HSE12 predicts that cubic Fr2RbBiH6 [Fm-3m] has a volume per atom of 25 Å3/atom.
PBEsol+D4 gives tetragonal Cs2KOI [P4/mmm] an orientationally averaged effective hole mass (harmonic average) of 0.851 m0, a G_Hill of 11.04 GPa, an E_Hill of 27.81 GPa, a maximum zone-centre phonon frequency ω_max of the modelled cell of 198.5 cm-1, a Poisson's ratio νH in the Hill approximation of 0.259 and a polycrystalline longitudinal elastic wave velocity vl of 2.831 km s⁻¹.
DFT-HSE06 predicts that trigonal Ga3BN3P [P3m1] has a computed energy gap of 1.4 eV.
PET-MAD-S 1.6 (machine-learned potential) gives tetragonal Rb2Sr2AsSb [P4mm] a lowest q = 0 optical phonon frequency ν_opt (minus sign if imaginary) of 30.01 cm-1.
DFT-PBEsol predicts that tetragonal Pd2AuAl3 [P4/mmm] has an electrical resistivity at 300 K of 10 micro-ohm cm.
DD-r2SCANH predicts that rhombohedral RbIrS2 [R3m] has a computed lowest direct band-gap energy E_dir of 2.380 eV.
Experiment gives AgAlS2 (I-42d) a band gap of 3.19 eV (the energy of the direct band-edge exciton, at 300 K, by thermoreflectance spectroscopy, on a single crystal). DFT-HSE06 gives AgAlS2 [R-3m] (-3.6% uniaxial strain along [1-100], other dimensions held) a computed lowest direct band-gap energy E_dir of 2.939 eV, a strain energy Es of 10.37 meV/atom and a uniaxial stress σ (positive in tension) of -4.686 GPa.
DFT-PBEsol gives tetragonal ZnNiP [P4/nmm] a C33 of 286.0 GPa, a C44 of 62.19 GPa, a free-carrier plasma energy averaged over all directions of 4.984 eV, an ωp (basal plane) of 5.318 eV, a bare c-axis plasma frequency ωp,c of 4.239 eV and an orientation-averaged ρλ product of 11.09 10⁻¹⁶ Ω m².